Simulation summary

crystal  space group  system  expt.  method  remark  result
KLi7Fe2O6  C2/m  -  -  PBE+U  -  ΔHf -1.89 eV atom⁻¹
SiC  P3m1  -  -  rVV10  -  electronic density of states near the Fermi level (within about 0.2 eV) 0.234 states/eV per atom
RhAl3  P-6m2  at the lattice parameters of CoAl3  -  GGA-PBEsol  -  electronic density of states near the Fermi level (within about 0.2 eV) 0.439 states/eV per atom; average vF 5.235 10⁵ m/s
Co2Hf3Sn4  Cm  -  -  GGA-PBE  -  magnetic moment per atom 0.00 Bohr magnetons per atom
Pb3ZrTi2O9  Pm  uniaxial strain ∥ [010]: -1.5%  -  HSE  -  computed energy band gap 3.33 eV
fcc cobalt metal  -  -  Co (cubic close-packed (fcc), nanocrystalline, Fm-3m): ordered moment = 1.8 μB (film, 21.6 nm, for Co, 300 K, SQUID magnetometry)  WC  -  DOS at EF 1.239 states/eV per atom; average vF 3.688 10⁵ m/s; near-EF spin polarization -74.55 %; max. atomic spin moment ms 1.714 μB
Cd3Zn3STe5  P3m1  -  -  r²SCAN  -  computed Eg (direct) 0.896 eV
ordered In0.5Ga0.5Sb  P3m1  -  -  DFT-LDA  -  lowest optical phonon frequency at Γ (imaginary shown as negative) 32.11 cm⁻¹
La2MnO4  P42/ncm  -  -  PBE+U  -  ΔHf -3.24 eV atom⁻¹
ordered Ta0.2Nb0.8N  Amm2  +2.4% (010) biaxial strain  -  MACE-MPA-0 (machine-learned potential)  -  volume 11.2 Å³/atom
rock-salt stannous sulfide  -  -  SnS (Pnma): longitudinal speed of sound = 3715 m/s (ultrasonic pulse echo), transverse speed of sound = 1.701 km/s (ultrasonic pulse echo); SnS (orthorhombic layer, Pnma): Debye temperature = 300 K (calorimetric, three-dimensional Debye fit over narrow temperature range)  GGA-PBE  -  speed of sound (longitudinal, polycrystalline) 4.387 km s⁻¹; transverse sound velocity vt of the polycrystalline aggregate 2.500 km s⁻¹; Debye temperature from elastic constants 283.5 K
BaSrTiSnO6  Pmmm  -1.2% biaxial strain in the (100) plane  -  PET-MAD-S 1.6 (machine-learned potential)  -  strain-induced change in total energy 4.331 meV atom⁻¹; mean in-plane stress (negative in compression) -4.540 GPa
ordered Ta0.5Nb0.5C  P4/mmm  -  -  DFT-LDA  -  electronic density of states near the Fermi level (within about 0.2 eV) 0.342 states/eV per atom; average vF 8.467 10⁵ m/s
Heusler LaAg2In  -  +3% (110) biaxial strain  unstrained LaAg2In (Fm-3m): volume = 22.90 Å³/atom (diffraction)  r²SCAN  -  volume 24.0 Å³/atom
Sb2Te3 (antimony tritelluride)  R-3m  -  bulk modulus = 44.8 GPa (single crystal)  DFT-LDA  -  bulk modulus B0 52 GPa
Cd2SSe  P-4m2  -  -  GGA-PBE  -  C33 61.53 GPa; C44 22.93 GPa; Voigt-Reuss-Hill Poisson ratio ν_VRH 0.353; speed of sound (longitudinal, polycrystalline) 3.760 km s⁻¹; transverse sound velocity vt of the polycrystalline aggregate 1.790 km s⁻¹; Debye temperature from elastic constants 197.6 K
ordered Zn0.25Cd0.75O  Pm-3m  -  -  r²SCAN  -  DOS at EF 0.014 states/eV per atom
ScAlO3 (scandium orthoaluminate)  C2/m  -  -  WC  doubtful: it includes the strain energy of another functional's geometry  ΔHf -3.32 eV atom⁻¹
As  Pm-3m  -  As (R-3m): bulk modulus = 41.2 GPa (single crystal, single-crystal X-ray diffraction in helium at room temperature)  AM05  -  bulk modulus B0 91 GPa
SrCaZr2O6  P4/mmm  -  -  r²SCAN  -  CBM effective mass 0.52 m₀
ordered Hf0.25Ti0.75Si  Pm  Pm ordered phase, 40% dissimilar pairs  -  PET-OMAD-S (machine-learned potential)  -  volume 15.1 Å³/atom
CdI2 (cadmium diiodide)  -  two-dimensional structure  -  r2SCAN+rVV10  -  EA 3.66 eV
corundum-type Ti2O3  R-3c  +0.5% uniaxial strain along [0001]  unstrained Ti2O3 (R-3c): a = 5.16, c = 13.57 Å, density = 4.585 g/cm³ (X-ray density)  GGA-PBEsol  -  cell length a 5.036 Å; lattice parameter c 13.96 Å; ρ 4.671 g cm⁻³; ⟨dNN⟩ 2.001 Å; minimum distance from O to its nearest neighbors 2.001 Å; longest O bond length in the first coordination shell 2.058 Å
TaMo5  P2/m  -  -  PW91  -  electronic density of states near the Fermi level (within about 0.2 eV) 0.524 states/eV per atom
GeTe (germanium(II) telluride)  -  two-dimensional structure  -  GGA-PBE  -  mean in-plane stiffness (2D Young's modulus) 37.54 N/m
MgTe (magnesium telluride)  P63mc  +3% strain along the [11-20] axis, no transverse cell relaxation  unstrained MgTe (phase not stated): band gap = 3.49 eV  HSE06@PBE  -  computed energy band gap 3.05 eV
Cs2LiSbBr6  Amm2  +1.5% shear strain between [001] and [100]  -  DFT-LDA  -  computed energy band gap 0.50 eV
gamma-indium(II) selenide  -  under 1.5 GPa  -  PBE+D3(BJ)  -  lowest optical phonon frequency at Γ (imaginary shown as negative) 40.01 cm⁻¹
GeCSe4  Cc  shear strain of +2.25% between the [100] and [010] directions  -  GGA-PBE  -  strain-induced change in total energy 0.603 meV atom⁻¹; shearing stress 0.311 GPa
LaYAl2O6  R32  uniaxial strain ∥ [11-20]: +1.2%  -  vdW-DF-cx  doubtful: the cells may differ in a second way, such as a distortion that only some of them made, so their differences needn't come from the stated change  CBM effective mass 1.02 m₀
Pb2ZrRuO6  C2/m  -  -  MS2  -  computed energy band gap 0.00 eV
HfGe3Si2N8  Pm  -  -  GGA-PBEsol  -  ρ 5.406 g cm⁻³; ⟨dNN⟩ 1.793 Å; cell length a 7.966 Å; unit-cell parameter b 3.073 Å; lattice parameter c 7.993 Å; cell angle beta (conventional cell) 117.6 degrees